With PBEsol, we obtain for KNbO3 (space group P4mm) (+2% uniaxial strain along [100]) a lattice constant c of 4.032 Å, a density of 4.624 g/cm³, a mean distance to the nearest neighbour of 2.106 Å, a shortest distance from K to its first shell of neighbours of 2.779 Å, a longest distance from K to its first shell of neighbours of 2.926 Å and a mean transverse strain of -0.456 %. Measurements on unstrained KNbO3 (distorted perovskite, Amm2) find a density of 4.62 g/cm³. Measurements on unstrained KNbO3 (tetragonal perovskite, P4mm) find a = 4.002, c = 4.064 Å.
Calculations on Cs2O (space group R-3m) with PBE (remark: doubtful) yield a lattice constant c of 22.43 Å. Measurements on Cs2O (R-3m) find a = 4.256, c = 18.99 Å (anti-CdCl2 type, single crystal, single-crystal X-ray diffraction).
With PBE, we obtain for ordered Sn0.75Si0.25O2 (space group R-3) (+3% biaxial strain parallel to (10-10)) a lattice constant c of 9.184 Å, a density of 6.538 g/cm³, a mean distance to the nearest neighbour of 1.930 Å, a shortest distance from Si to its first shell of neighbours of 1.828 Å, a longest distance from Si to its first shell of neighbours of 1.907 Å and a strain normal to the (10-10) plane of -2.119 %.
With PBE, we obtain for LaBiFe2O6 (space group R3) (-4.5% biaxial strain parallel to (11-20)) a lattice constant c of 13.17 Å, a density of 7.759 g/cm³, a mean distance to the nearest neighbour of 2.023 Å, a shortest distance from O to its first shell of neighbours of 1.911 Å, a longest distance from O to its first shell of neighbours of 2.143 Å and a strain normal to the (11-20) plane of 3.780 %.
Calculations on Ag2ZnSiSe4 (space group I-4) (ε_[100] = -1%, uniaxial) with PBE yield a lattice constant c of 11.09 Å, a density of 5.226 g/cm³, a mean distance to the nearest neighbour of 2.428 Å, a shortest distance from Ag to its first shell of neighbours of 2.648 Å, a longest distance from Ag to its first shell of neighbours of 2.692 Å and a mean transverse strain of 0.406 %.
With PBE, we obtain for HgPtO2 (space group R-3m) (remark: doubtful) a lattice constant c of 19.62 Å.
Calculations on Nb5N6 (space group P6_3/mcm) (ε_[11-20] = +3.6%, uniaxial) with PBEsol yield a lattice constant c of 10.23 Å, a density of 7.471 g/cm³, a mean distance to the nearest neighbour of 2.133 Å, a shortest distance from Nb to its first shell of neighbours of 2.115 Å, a longest distance from Nb to its first shell of neighbours of 2.209 Å and a mean transverse strain of -0.859 %. Measurements on unstrained Nb5N6 (P63/mcm) find a = 5.193, c = 10.38 Å (diffraction).
Calculations on Fe5Co2MnNi2 (space group P4/mmm) (ε_[100] = -3%, uniaxial) with PBEsol yield a lattice constant c of 13.44 Å, a density of 8.658 g/cm³, a mean distance to the nearest neighbour of 2.416 Å, a shortest distance from Mn to its first shell of neighbours of 2.424 Å, a longest distance from Mn to its first shell of neighbours of 2.939 Å and a mean transverse strain of 1.443 %.
With LDA, we obtain for fresnoite (Ba2TiSi2O8) (-0.75% biaxial strain parallel to (100)) a lattice constant c of 5.071 Å, a density of 4.637 g/cm³, a mean distance to the nearest neighbour of 1.777 Å, a shortest distance from Si to its first shell of neighbours of 1.587 Å, a longest distance from Si to its first shell of neighbours of 1.654 Å and a strain normal to the (100) plane of 0.604 %. As measured, unstrained Ba2TiSi2O8 (P4bm) has a = 8.518, c = 5.211 Å (diffraction). As measured, unstrained Ba2TiSi2O8 (fresnoite, P4bm) has a density of 4.43 g/cm³.
With PBE+D3(BJ), we obtain for In2BiF (space group P4/nmm) (-2.4% biaxial strain in the (001) plane) (remark: doubtful) a lattice constant c of 12.41 Å and a strain normal to the (001) plane of 0.996 %.
Calculations on TaSi5C5Sn (space group P3) (ε_[11-20] = +3%, uniaxial) with PBE yield a lattice constant c of 5.070 Å, a density of 5.503 g/cm³, a mean distance to the nearest neighbour of 2.000 Å, a shortest distance from Ta to its first shell of neighbours of 2.489 Å, a longest distance from Ta to its first shell of neighbours of 2.611 Å and a mean transverse strain of -0.897 %.
With PBE, we obtain for LaYAl2O6 (space group I-42m) (+1.6% uniaxial strain along [100]) a lattice constant c of 7.561 Å, a density of 5.785 g/cm³, a mean distance to the nearest neighbour of 2.011 Å, a shortest distance from Y to its first shell of neighbours of 2.350 Å, a longest distance from Y to its first shell of neighbours of 2.350 Å and a mean transverse strain of -0.337 %.